Computed values

PW91 predicts that ordered HfTi0.5Zr1.5N2 (#8) has an atomic volume of 14.0 Å^3/atom.
MACE-MPA-0 (machine-learned potential) gives ordered Hf0.5Ti0.5O2 (#26) (remark: doubtful) an atomic volume of 19.1 Å^3/atom.
As measured, SrSe (Fm-3m) has a volume of 30.23 Å³/atom (diffraction). PET-OMAD-S (machine-learned potential) predicts that rock-salt SrSe (Fm-3m) has an atomic volume of 29.7 Å^3/atom.
As measured, Ni2P (P-62m) has a volume of 11.17 Å³/atom (diffraction). PW91 predicts that Ni2P (P-62m) has an atomic volume of 11.3 Å^3/atom.
MEAM (force field) predicts that MoPt (Pmma) has an atomic volume of 14.8 Å^3/atom.
In experiments on GeTe (Fm-3m), the volume is 27.16 Å³/atom (diffraction). SevenNet-l3i5 (machine-learned potential) predicts that α-GeTe (R3m) has an atomic volume of 28.4 Å^3/atom.
As measured, MoB (I41/amd) has a volume of 10.23 Å³/atom (diffraction). LDA gives MoB (#141) an atomic volume of 10.0 Å^3/atom.
PET-OMat-S (machine-learned potential) predicts that L12 CuNi3 has an atomic volume of 11.0 Å^3/atom.
r²SCAN gives YNb2V4Sn6 (C222) an atomic volume of 19.5 Å^3/atom.
PBEsol predicts that Y2Bi3SbO8Br2 (#107) has an atomic volume of 16.7 Å^3/atom.
r²SCAN predicts that La2Ni2In (P4/mbm) has an atomic volume of 22.5 Å^3/atom.
Experimentally, CdTe (F-43m) has a volume of 34.01 Å³/atom (diffraction). PBE gives zinc blende CdTe (#216) an atomic volume of 35.9 Å^3/atom.
PW91 predicts that AlInN2 (P4/mmm) has an atomic volume of 11.0 Å^3/atom.
Experimentally, MgO (Fm-3m) has a volume of 9.35 Å³/atom (300 K, diffraction). rigid-ion Morse (force field) predicts that h-MgO has an atomic volume of 11.3 Å^3/atom.
rev-vdW-DF2 predicts that CdSnBr4 (#12) has an atomic volume of 31.5 Å^3/atom.
Measurements on Sn (Fd-3m) find a volume of 34.19 Å³/atom (diffraction). PBE gives gray tin (Sn) an atomic volume of 36.8 Å^3/atom.